Computed values

Measurements on CsPbBr3 (Pnma) find a volume of 39.66 Å³/atom (293 K, diffraction). PET-MAD-S 1.6 (machine-learned potential) gives CsPbBr3 (space group P4/mbm) a volume of 40.7 Å³ per atom.